crystal & symmetry & case & functional & remark & result & experiment \\
\hline
B$_2$Mo$_2$Zr & No. 139 & - & r2SCAN & - & DOS within ~0.2 eV of E$_F$ 0.321 states/eV per atom; Drude ħω_p (rms average over x, y and z) 5.552 eV; intraband plasma energy for polarisation parallel to the basal plane 5.748 eV; ħω_p,c 5.138 eV; ρ$_{0λ}$ averaged over transport directions 11.43 10⁻¹⁶ Ω m²; ρ$_{0λ}$ within the basal plane 10.68 10⁻¹⁶ Ω m² & - \\
BaPt3Ag2 & P6/mmm & - & r2SCAN & - & DOS within ~0.2 eV of E$_F$ 0.302 states/eV per atom & - \\
Ga$_3$VZn$_3$ & No. 166 & - & PBEsol & - & DOS within ~0.2 eV of E$_F$ 0.263 states/eV per atom; VRH shear modulus G 63.34 GPa; E$_{VRH}$ 158.4 GPa; elastic modulus C$_{11}$ 217.1 GPa; elastic modulus C$_{12}$ 66.24 GPa; elastic modulus C$_{13}$ 50.24 GPa & - \\
Cd$_2$LaZn$_3$ & No. 191 & - & MS2 & - & DOS within ~0.2 eV of E$_F$ 0.407 states/eV per atom & - \\
hcp Al & No. 194 & - & r2SCAN & - & DOS within ~0.2 eV of E$_F$ 0.385 states/eV per atom; mean Fermi speed 15.34 10⁵ m/s; Drude ħω_p (rms average over x, y and z) 12.72 eV; intraband plasma energy for polarisation parallel to the basal plane 12.46 eV; ħω_p,c 13.23 eV; ρ$_{0λ}$ averaged over transport directions 4.942 10⁻¹⁶ Ω m² & Al (Fm-3m): plasma energy = 14.98 eV, plasma energy = 15.3 eV (Drude fit to optical data), product of resistivity and mean free path = 7.6 10⁻¹⁶ Ω m² (single crystal, by Fuchs' model, residual resistivity against thickness); Al (fcc, Fm-3m): plasma energy = 14.75 eV (optical) \\
Cu$_2$LaZn$_2$ & No. 139 & - & PBEsol & - & DOS within ~0.2 eV of E$_F$ 0.659 states/eV per atom; VRH shear modulus G 21.00 GPa; E$_{VRH}$ 58.81 GPa; elastic modulus C$_{11}$ 121.8 GPa; elastic modulus C$_{12}$ 84.60 GPa; elastic modulus C$_{13}$ 92.18 GPa & - \\
CuHfSi$_2$ & No. 129 & +2.4% biaxial strain in the (001) plane & PBEsol & - & DOS within ~0.2 eV of E$_F$ 0.414 states/eV per atom; energy difference ΔE with respect to the unstrained lattice 12.72 meV per atom; average in-plane normal stress (+ tensile, − compressive) 5.601 GPa & - \\
C$_4$SiTaV$_2$ & No. 156 & - & HSE06 & - & DOS within ~0.2 eV of E$_F$ 0.417 states/eV per atom; VRH shear modulus G 91.21 GPa; E$_{VRH}$ 240.9 GPa; elastic modulus C$_{11}$ 373.5 GPa; elastic modulus C$_{12}$ 152.9 GPa; elastic modulus C$_{13}$ 147.1 GPa & - \\
MoN & No. 194 & -1.2% biaxial strain in the (10-10) plane & PBEsol & - & DOS within ~0.2 eV of E$_F$ 0.373 states/eV per atom; energy difference ΔE with respect to the unstrained lattice 7.306 meV per atom; average in-plane normal stress (+ tensile, − compressive) -9.956 GPa & - \\
ordered Ga$_2$S$_{0.5}$Se$_{1.5}$Te & No. 160 & - & vdW-DF & - & DOS within ~0.2 eV of E$_F$ 0.264 states/eV per atom & - \\
AgCaCu & No. 74 & - & vdW-DF3-opt1 & - & DOS within ~0.2 eV of E$_F$ 0.602 states/eV per atom & - \\
Hf2PdCu3 & P4mm & - & LDA & - & DOS within ~0.2 eV of E$_F$ 0.456 states/eV per atom & - \\
Ge$_2$MgSiY & No. 156 & on the lattice of MgYGaGe2 & PBEsol & - & DOS within ~0.2 eV of E$_F$ 0.464 states/eV per atom; Drude ħω_p (rms average over x, y and z) 4.605 eV; intraband plasma energy for polarisation parallel to the basal plane 5.153 eV; ħω_p,c 3.243 eV; ρ$_{0λ}$ averaged over transport directions 14.82 10⁻¹⁶ Ω m²; ρ$_{0λ}$ within the basal plane 12.40 10⁻¹⁶ Ω m² & - \\
CoNiCu & P3m1 & - & LDA & - & DOS within ~0.2 eV of E$_F$ 1.095 states/eV per atom; mean Fermi speed 2.928 10⁵ m/s; spin polarisation of the electronic states near the Fermi level -66.79 %; largest on-site spin moment 1.532 Bohr magnetons & - \\
CeHS & No. 194 & - & LDA+U+SOC & - & DOS within ~0.2 eV of E$_F$ 2.239 states/eV per atom; largest on-site spin moment 0.764 Bohr magnetons; largest magnitude of the atomic orbital moment μ$_L$ 0.710 Bohr magnetons & - \\
AuPt$_2$Ti$_3$ & No. 123 & - & HSE06 & - & DOS within ~0.2 eV of E$_F$ 0.813 states/eV per atom & - \\
A15 Nb3Si & Pm-3n & - & LDA+SOC & - & DOS within ~0.2 eV of E$_F$ 1.374 states/eV per atom & - \\
Au$_3$SiSr$_2$ & No. 166 & - & HSE06 & - & DOS within ~0.2 eV of E$_F$ 0.345 states/eV per atom & - \\
InPdTi$_2$ & No. 123 & - & WC & - & DOS within ~0.2 eV of E$_F$ 1.068 states/eV per atom; mean Fermi speed 3.454 10⁵ m/s & - \\
In$_3$Y & No. 139 & - & HSE06 & - & DOS within ~0.2 eV of E$_F$ 0.440 states/eV per atom; mean Fermi speed 8.832 10⁵ m/s & - \\
Ru$_3$Zn & No. 187 & +2% biaxial strain in the (10-10) plane, other dimensions held & SCAN+rVV10 & - & DOS within ~0.2 eV of E$_F$ 0.529 states/eV per atom; mean Fermi speed 5.263 10⁵ m/s & - \\
LiRh$_2$Ti & No. 123 & - & PBEsol & - & DOS within ~0.2 eV of E$_F$ 0.410 states/eV per atom; mean Fermi speed 5.662 10⁵ m/s; VRH shear modulus G 69.40 GPa; E$_{VRH}$ 181.2 GPa; elastic modulus C$_{11}$ 264.2 GPa; elastic modulus C$_{12}$ 128.6 GPa & - \\
HfIr2Ga & I4/mmm & -0.8% biaxial strain in the (001) plane & r2SCAN+D3(BJ) & - & DOS within ~0.2 eV of E$_F$ 0.216 states/eV per atom; mean Fermi speed 9.258 10⁵ m/s; energy difference ΔE with respect to the unstrained lattice 2.163 meV per atom; average in-plane normal stress (+ tensile, − compressive) -2.837 GPa & - \\
ZrS & P4/nmm & +2% biaxial strain in the (001) plane, other dimensions held & HSE06 & doubtful & DOS within ~0.2 eV of E$_F$ 0.564 states/eV per atom; mean Fermi speed 5.297 10⁵ m/s & - \\